First-principles data

Calculations on KPb₂ (space group Fd3̄m, #227) with r2SCAN meta-GGA yield a V/N of 35.3 Å³/atom. Experimentally, KPb2 (P63/mmc) has a volume of 34.44 Å³/atom (diffraction).
With r2SCAN meta-GGA, we obtain for La₂Rh₃Zn (space group R3̄m, #166) a V/N of 18.9 Å³/atom.
With r2SCAN meta-GGA, we obtain for Li₁₂Zn₃Al₃Sn₂ (space group R3m, #160) a solar absorptance of a flat surface of 42 %, a quasi-static Q_LSPR (−ε_1/ε_2) at 800 nm of 1.09, a spectral reflectance at 800 nm of 70 %, a T_vis (daylight, 10 nm thick film) of 48 %, a 800 nm reflectivity contrast between light polarizations of 4 points and a median-to-maximum ratio of the plasma frequencies along the three principal axes of 1.
With a learned potential, on a structure that the potential relaxed and DFT didn't, we obtain for Na₂Ca₃O₃ (space group I4/mmm, #139) a volume after relaxation with a machine-learning interatomic potential instead of DFT of 18.36 Å³/atom, a ΔE_f with both energy and relaxation from an ML potential instead of DFT of -2.329 eV/atom and a MLP-predicted formation energy with respect to competing phases for a structure relaxed by the MLP only, without DFT of 144 meV/atom.
Calculations on YZrCN (space group P4/mmm, #123) with r2SCAN meta-GGA yield an E_f of -1.38 eV/atom.
Calculations on C15 YFe₂ with DFT (PBE) yield a largest atomic magnetic moment of 1.95 μB, a J_s of 0.77 T, an absolute spin polarisation at the Fermi level of 1 % and a magnetic energy difference ΔE = E_other − E_FM (lowest-energy other order) of 85 meV per magnetic atom. When it is measured, the ordered moment is 1.77 μB (cubic, for Fe, from net magnetization and neutron Y moment) and the saturation moment per atom is 0.967 μB (cubic, magnetization).
With r2SCAN+rVV10, we obtain for BaTi₂SnO₆ (space group R3m, #160) a hole effective mass in the heaviest direction of 1.30 m_e, a splitting between the top two valence bands at the VBM of 1.29 eV, a minimum interband spacing to the next-higher band over near-edge electron states of 0.00 eV, a closest approach in energy of the top valence band to the next lower band around the VBM of 1.19 eV, an averaged effective mass of the heavier carrier type (electron or hole) of 2.23 m_e and an electron–hole mass asymmetry (larger mean mass divided by smaller) of 2.09.
Calculations on YTe2S (space group Cmcm) with r2SCAN+rVV10 yield a V/N of 26.7 Å³/atom.
Calculations on HoMgSiH (space group P4/nmm, #129) with HSE06 hybrid DFT (remark: 4f levels left out) yield a calculated band gap of 0.00 eV.
With r2SCAN meta-GGA, we obtain for NaPd (space group P6̄m2, #187) a net magnetization of 0.00 μ_B/atom.
With DFT (PBEsol), we obtain for CaMgAg₄ (space group Cmmm, #65) a phonon-limited electrical resistivity at 300 K in the lowest-resistivity direction of 5.02 uOhm cm, a resistivity anisotropy ρ_max/ρ_min of 2.32 and a line resistivity at 8 nm linewidth and 300 K (square cross-section) of 12.7 uOhm cm.
Calculations on Hg2BrCl (space group I4mm) with r2SCAN+rVV10 yield a V/N of 28.4 Å³/atom.
Calculations on BHS₂ (space group Cc, #9) with time-dependent LDA yield a main peak position of the TDDFT energy-loss function of 21.8 eV.
With r2SCAN meta-GGA, we obtain for Bi₂TeS₂ (space group P3m1, #156) a static dielectric constant κ of 59.9.
With r2SCAN meta-GGA, we obtain for AgAlSiTe₄ (space group I4̄, #82) an E_f of -0.29 eV/atom.
Calculations on KZnSiP2 (space group C2/m) with r2SCAN meta-GGA yield a density ρ of 2.97 g/cm³, a formation energy with respect to competing phases of 28 meV/atom and an atomisation energy per atom of 3.22 eV/atom.